Benchmark for K3Ir2O6 (R-3)

Lattice constant c
- experiment: 10.505 Å (100 K, diffraction)
- experiment: 10.542 Å (290 K, diffraction)
- calculated, DFT (r2SCAN): 10.59 Å

Volume
- experiment: 16.19 Å³/atom (290 K, diffraction)
- experiment: 16.05 Å³/atom (100 K, diffraction)
- calculated, DFT (r2SCAN): 16.26 Å³/atom

Lattice constant a
- experiment: 10.82 Å (290 K, diffraction)
- experiment: 10.791 Å (100 K, diffraction)
- calculated, DFT (r2SCAN): 10.81 Å